Computed values

HSE predicts that monoclinic Ga₂Se₃ (under biaxial strain of -0.8% in the (001) plane) has a mean atomic volume of 25.1 Å^3/atom. Experimentally, unstrained Ga2Se3 (Cc) has a volume of 24.56 Å³/atom (diffraction).
r²SCAN gives ordered Mg₀.₄Hg₀.₂Zn₀.₄Se in R3m, no. 160 (under uniaxial strain of +2% in the [112̄0] direction) a mean atomic volume of 25.6 Å^3/atom.
r2SCAN+rVV10 predicts that K₂NaRhF₆ in Fm3̄m, no. 225 has a mean atomic volume of 14.1 Å^3/atom. Experiment gives it a volume of 14.62 Å³/atom (diffraction).
AM05 gives ordered In₀.₂₅Al₀.₇₅P₀.₇₅Sb₀.₂₅ in Pmm2, no. 25 a mean atomic volume of 23.7 Å^3/atom.
HSE predicts that K₂ZnGeCl₆ in R3, no. 146 (under biaxial strain of +3% in the (101̄0) plane) has a mean atomic volume of 35.1 Å^3/atom.
HSE predicts that Ti₃Pd₅ in P4/mmm, no. 123 (under biaxial strain of +1.5% in the (001) plane) has a mean atomic volume of 15.5 Å^3/atom.
HSE12s predicts that Hf₂VAu in P4/mmm, no. 123 has a mean atomic volume of 18.7 Å^3/atom.
r2SCAN0 predicts that KMgBiBr₆ in P312, no. 149 has a mean atomic volume of 35.2 Å^3/atom.
MACE-MPA-0 (machine-learned potential) gives Mg₂ScNbO₆ in Fm3̄m, no. 225 a mean atomic volume of 13.1 Å^3/atom.
GFN1-xTB (tight binding) predicts that TiMo3S2Se6 in P3m1 (-4.5% biaxial strain in the (0001) plane) (remark: doubtful: it relaxed to a cell whose proportions differ from the given one's by over 8%) has a mean atomic volume of 18.0 Å^3/atom.
MS-PBEl gives CsCl-type FeSi a mean atomic volume of 10.2 Å^3/atom.
r²SCAN gives W₃TaGeSi₇ in P4mm, no. 99 a mean atomic volume of 13.9 Å^3/atom.